compound	symmetry	system	functional	remark	result	measured
NaVO2	R-3m	-1.5% biaxial strain in the (001) plane	SevenNet-l3i5+D3(BJ) (machine-learned potential)	not the ground state	lowest zone-center optical phonon frequency (negative if imaginary) 162.5 cm^-1	-
trigonal GaAl$_{2}$Cl$_{9}$	P$\bar{3}$m1, #164	-	PET-MAD-S 1.6 (machine-learned potential)	-	E$_{f}$ -1.30 eV per atom	-
monoclinic MgMn$_{2}$Cu$_{13}$Sn$_{11}$	C2, #5	-	GGA-PBE	-	atomic volume 18.0 Å³ per atom	-
trigonal Ge$_{2}$InGaTe$_{5}$	P3m1, #156	under biaxial strain of +2.25% in the (0001) plane	rev-vdW-DF2	doubtful	DOS within ~0.2 eV of E$_{F}$ 0.335 states/eV per atom	-
trigonal CdHgSSe	P3m1, #156	-	PET-OMat-S (machine-learned potential)	without LO-TO splitting	top zone-centre optical mode 231 cm^-1	-
NaCuO	I4/mmm	-	r²SCAN	-	E$_{f}$ -1.13 eV per atom	-
hexagonal ordered Ta$_{0.5}$Nb$_{0.5}$P	P$\bar{6}$m2, #187	-	PET-OMat-S (machine-learned potential)	-	second-order elastic constant C$_{44}$ 183.7 GPa	-
orthorhombic ordered Cd$_{0.5}$Zn$_{0.5}$O	Pmc2$_{1}$, #26	P1 ordering, 67% unlike pairs	MACE-MPA-0 (machine-learned potential)	-	E$_{f}$ -1.35 eV per atom	-
HfSnS4	P-4m2	-	RPBE	-	computed E$_{gap}$ 0.00 eV	-
ScTaCl8	P2	+1% biaxial strain in the (001) plane	DFT-LDA	doubtful: it includes the strain energy of another functional's geometry	elastic strain energy 4.066 meV/atom	-
monoclinic B$_{3}$Al$_{5}$N$_{8}$	Pm, #6	-	SevenNet-0 (machine-learned potential)	-	bulk modulus B 239 GPa	-
zincblende HgSe	F$\bar{4}$3m, #216	under biaxial strain of -1.2% in the (001) plane	GGA-PBEsol	without LO-TO splitting	top zone-centre optical mode 131 cm^-1	unstrained HgSe (F-43m): highest zone-centre phonon = 133 cm⁻¹ (90 K, Raman scattering)